Calculated properties

Task: estimate the DFT (r2SCAN) result for ordered Cd0.5Zn0.5Te (space group P3m1) (biaxial ε_∥ = +1%, (0001) plane).
Answer: volume 32 Å³/atom

Task: estimate the DFT (PBE) result for B2 Cr1 Hf1 Ni2 (space group P-62m).
Answer: volume 11 Å³/atom

Q: What does DFT (PBE) give for O4 Ta1 Tl1 (space group Cmc2_1) (biaxial ε_∥ = -0.8%, (001) plane)?
A: The lattice constant a is 3.724 Å, the lattice constant b is 16.28 Å, the lattice constant c is 5.600 Å, the density is 8.792 g/cm³, the mean distance to the nearest neighbour is 2.036 Å and the shortest distance from Tl to its first shell of neighbours is 2.275 Å.

Task: estimate the GFN1-xTB (tight binding) result for WS2 (tungsten disulphide) (space group P6_3/mmc) (+4.5% shear deformation between [11-20] and [0001]).
Answer: calculated smallest direct gap 2.148 eV
Experiment gives unstrained WS2 (P63/mmc) a smallest direct gap of 2.0 eV (300 K, A exciton transition energy, exciton binding not added).

Task: estimate the DFT (r2SCAN) result for AlIn2GaAs4 (space group P-42m) (+0.8% uniaxial strain along [001]).
Answer: hole mass (harmonic mean over directions) 0.117 m_e, energy relative to the unstrained cell 0.333 meV/atom and uniaxial stress, positive in tension 0.542 GPa

Q: What does GW (G0W0 from PBE) give for Al3 Ga1 P2 Sb2 (space group P-4m2) (+3% biaxial strain parallel to (001), zero out-of-plane strain)?
A: The calculated band gap is 1.2 eV.

Q: What does SevenNet-l3i5 (machine-learned potential) give for a free-standing 2D crystal of ordered W0.5Mo0.5Te2 (-0.75% in-plane biaxial strain)?
A: The energy relative to the unstrained cell is 1.053 meV/atom and the mean in-plane stress, positive in tension is -0.634 N/m.

Q: What does DFT (r2SCAN) give for Co1 Cu2 Ti1 (space group P4mm) (remark: doubtful)?
A: The density of states within about 0.2 eV of the Fermi level is 0.537 states/eV per atom.

Task: estimate the PBE+D3(BJ) result for HfSnS2Se2 (space group P3m1) (on the lattice of TiSnS2Se2) (remark: doubtful: the gap is so narrow that the bands may be inverted).
Answer: mean electron mass 0.35 m_e

Q: What does DFT (PBEsol) give for B1 holmium arsenide (remark: not the ground state)?
A: The lattice constant a is 5.725 Å, the density is 8.488 g/cm³, the mean distance to the nearest neighbour is 2.863 Å, the shortest distance from Ho to its first shell of neighbours is 2.863 Å and the longest distance from Ho to its first shell of neighbours is 2.863 Å.
Measurements on it find a = 5.769 Å (NaCl type).

Task: estimate the DFT (PBEsol) result for Al1 Fe1 La2 O6 (space group R-3) (biaxial ε_∥ = +1.5%, (0001) plane) (remark: doubtful).
Answer: net moment 0.3 μB/atom

Q: What does DFT (r2SCAN) give for Mo1 Nb2 W2 (space group Cm) (biaxial ε_∥ = -3%, (001) plane)?
A: The longest distance from W to its first shell of neighbours is 2.901 Å and the strain normal to the (001) plane is 4.191 %.

Task: estimate the PET-OMat-S (machine-learned potential) result for stannite CZTSe (-2% axial strain in the [001] direction).
Answer: energy relative to the unstrained cell 1.158 meV/atom and uniaxial stress, positive in tension -0.760 GPa

Q: What does HSE06@PBE give for α-LiSiNO (-1.2% axial strain in the [010] direction)?
A: The calculated band gap is 6.9 eV.

Task: estimate the DFT (PBE) result for Cu2 Ir1 (space group P-3m1) (biaxial ε_∥ = -1.5%, (0001) plane) (remark: doubtful).
Answer: mean Fermi velocity 4.640 10⁵ m/s

Q: What does DFT (PBE) give for a free-standing 2D crystal of S2 Sn1 Te2 Zr1 (+0.75% in-plane biaxial strain)?
A: The density of states within about 0.2 eV of the Fermi level is 0.290 states/eV per atom, the energy relative to the unstrained cell is 0.982 meV/atom and the mean in-plane stress, positive in tension is 0.494 N/m.

Q: What does EDIP (force field) give for moissanite-6H (silicon carbide) (+2.4% biaxial strain parallel to (11-20), zero out-of-plane strain)?
A: The energy relative to the unstrained cell is 20.48 meV/atom and the mean in-plane stress, positive in tension is 12.83 GPa.

Task: estimate the EAM (force field) result for Cu2 Mg1 (space group Fd-3m) (under an applied pressure of 15 GPa) (remark: without LO-TO splitting).
Answer: top optical phonon 357 cm-1

Q: What does PBE0 give for Ga2 O5 Ti1 (space group C2/c) (+0.8% axial strain in the [010] direction)?
A: The calculated band gap is 4.7 eV.

Q: What does PBE+U give for Cr1 F7 Mn1 Tl2 (space group Imma)?
A: The largest spin moment on one atom is 4.680 μB.

Task: estimate the hybrid DFT (HSE06) result for Sr3Zr2O7 (space group I4/mmm).
Answer: calculated band gap 4.7 eV

Q: What does DFT (PBEsol) give for Fe2PtNi9 (space group P4/mmm)?
A: The net moment is 0.9 μB/atom.

Task: estimate the GFN1-xTB (tight binding) result for Al3 As1 P2 (space group P3m1).
Answer: shear modulus (Hill average) 34.58 GPa, Young's modulus (Hill average) 88.93 GPa, elastic constant C11 123.6 GPa, elastic constant C12 46.39 GPa, elastic constant C13 37.74 GPa and elastic constant C33 131.3 GPa

Q: What does PET-OMat-S (machine-learned potential) give for NbO2 (niobium dioxide) (space group I4_1/amd) (biaxial ε_∥ = -1.5%, (001) plane)?
A: The energy relative to the unstrained cell is 11.64 meV/atom and the mean in-plane stress, positive in tension is -10.49 GPa.

Q: What does SCAN give for Cu1 O6 Si2 Sn1 (space group C2/c)?
A: The net moment is 0.1 μB/atom.

Q: What does DFT (r2SCAN) give for CdGeO3 (space group R-3c) (+2% biaxial strain in the (0001) plane, other dimensions held)?
A: The mean electron mass is 0.19 m_e.

Q: What does DFT (LDA) give for a free-standing 2D crystal of InS (indium monosulfide)?
A: The electron affinity is 4.4 eV.

Task: estimate the HSE06@PBE result for CdSnO3 (space group C2/m) (+2% biaxial strain in the (010) plane, other dimensions held).
Answer: calculated smallest direct gap 1.875 eV
Measurements on unstrained CdSnO3 (Pnma) find a band gap of 3.0 eV (powder).

Q: What does PET-OMAD-S+D3(BJ) (machine-learned potential) give for ordered GaTe0.5Se0.5 (space group P-3m1)?
A: The energy of formation is -0.4 eV/atom.

Task: estimate the vdW-DF-cx result for Cd2 Mg1 S2 Se1 (space group P3m1) (remark: without LO-TO splitting).
Answer: top optical phonon 353 cm-1

Q: What does DFT (PBE) give for a free-standing 2D crystal of Nb1 S3 Se1 W1 (uniaxial ΔL/L_0 = +1.5% along the in-plane direction orthogonal to a shortest lattice vector)?
A: The lattice constant a is 3.294 Å, the lattice constant b is 5.823 Å, the mean distance to the nearest neighbour is 2.459 Å, the height between the outermost atoms is 3.265 Å, the shortest distance from Nb to its first shell of neighbours is 2.451 Å and the longest distance from Nb to its first shell of neighbours is 2.595 Å.

Task: estimate the AM05 result for C14 HfAl2 (biaxial ε_∥ = +1%, (0001) plane) (remark: doubtful: the average over energy may be far from the value at the Fermi level itself, and can even change the other way).
Answer: density of states within about 0.4 eV of the Fermi level 0.379 states/eV per atom